Simulation summary

Y2CS (space group R-3m, #166), neutral sulfur-site vacancy, relative to the pure elements, supercell of 28 atoms | HSE06 (remark: doubtful: it includes the strain energy of another functional's geometry) | ΔEf 4.8 eV
CaZn2Sb2 (space group Amm2), Sn substituting for Sb (8-fold site), 1 in 12 | v2-sregTM | density of states within about 0.4 eV of the Fermi energy 0.206 states/eV per atom
Nb4WC2N3 (space group P3m1, #156) | r²SCAN | E_form -0.7 eV per atom
Co5CuGa4(1 1 0) surface (space group P4/mmm, #123), d_slab = 4.0 Å | GGA-PBEsol | γ_surf 1.8 J/m²
MgHf2Ni2, thin film exposing the (100) face, ~7 Å thick, indexed on the ordered crystal's axes, outermost Hf replaced by Ti | HISS | theoretical E_gap 0.0 eV
BaYZn2Ge2, thin film exposing the (11-20) face, film thickness ~8 Å, plane indexed on the ordered lattice | GGA-PBEsol | theoretical E_gap 0.0 eV
Li2PbSnS2Se2 (space group C2, #5), arsenic replacing sulfur, 1 out of 8 | GGA-PBEsol | net spin magnetisation per cell 1 Bohr magnetons | largest atomic spin magnetic moment 0.328 Bohr magnetons
ordered NbCu2Al0.25Ga0.75 (space group I4/mmm, #139) | r²SCAN | density of states within about 0.4 eV of the Fermi energy 0.497 states/eV per atom | energy of mixing ΔE_mix (reference states: NbCu2Al and NbCu2Ga, both in space group P4/mmm) -0.684 meV per atom
CuH (space group P63mc, #186) | GGA-PBEsol | unit cell dimension a 2.828 Å | c-axis length 4.500 Å | density 6.878 g cm⁻³ | average nearest-neighbor distance 1.717 Å | shortest nearest-neighbor distance 1.717 Å [measured: a = 2.89, c = 4.61 Å (wurtzite, X-ray and neutron diffraction), density = 6.38 g/cm³ (wurtzite (B4))]
Ni3Te2Se4 (space group C2/m, #12) | LDA | density of states within about 0.2 eV of the Fermi energy 0.564 states/eV per atom
Hf2PdCu (space group P4/mmm, #123) | r²SCAN | density of states within about 0.4 eV of the Fermi energy 0.864 states/eV per atom
TiSi2-type TiGe2 | optB88-vdW | volume 17 Å³/atom [measured: volume = 15.97 Å³/atom (diffraction)]
MgScZr2, thin film exposing the (110) face, ca. 9 Å thick, outermost magnesium exchanged for zinc | GGA-PBEsol | theoretical E_gap 0.0 eV
Mg2NbRh4In (space group P4/mmm, #123), neutral indium-on-niobium antisite defect, supercell of 32 atoms | GGA-PBEsol | density of states within about 0.4 eV of the Fermi energy 0.273 states/eV per atom
WMoCrC3 (space group P3m1), neutral Cr vacancy, 24-atom cell | BEEF-vdW (remark: doubtful: the average over energy may be far from the value at the Fermi level itself, and can even change the other way) | density of states within about 0.4 eV of the Fermi energy 0.382 states/eV per atom
BaSrCuAsO (space group Pm, #6) | HSE06 | volume 23 Å³/atom
TiIrP (space group P-62m), (10-10) surface, 5.4 Å film | vdW-DF2 | WF 4.6 eV
As2Se3 (space group P-3m1, #164) | r²SCAN+D3(BJ) | average electron effective mass 0.14 mₑ [measured: As2Se3 (phase not stated): electron mass = 0.36 m_e]
KMnCO3F (space group P-6c2, #188) | vdW-DF-C09 (remark: not the ground state) | largest atomic spin magnetic moment 4.560 Bohr magnetons
ordered Zr0.5Ti0.5NbI6 (space group C2/m, #12) | MS-B86bl (remark: doubtful: it includes the strain energy of another functional's geometry) | E_form -0.6 eV per atom
Au2GeSb (space group R-3m, #166), neutral gold-site vacancy, relative to the pure elements, supercell of 28 atoms | MS-PBEl (remark: doubtful: it includes the strain energy of another functional's geometry) | ΔEf 0.3 eV
AuAg2Sn (space group P4/mmm, #123), neutral silver-site vacancy, relative to the pure elements, supercell of 32 atoms | mBEEF (remark: doubtful: it includes the strain energy of another functional's geometry) | ΔEf 0.2 eV
Y4AuAl3(1 1 0) surface (space group P4/mmm, #123), d_slab = 7.6 Å | r²SCAN | average nearest-neighbor distance 3.066 Å | film thickness (nucleus to nucleus) 5.311 Å | shortest nearest-neighbor distance 2.911 Å
Mg2La3Ag (space group C2/m, #12) | rev-vdW-DF2 | density of states within about 0.4 eV of the Fermi energy 1.036 states/eV per atom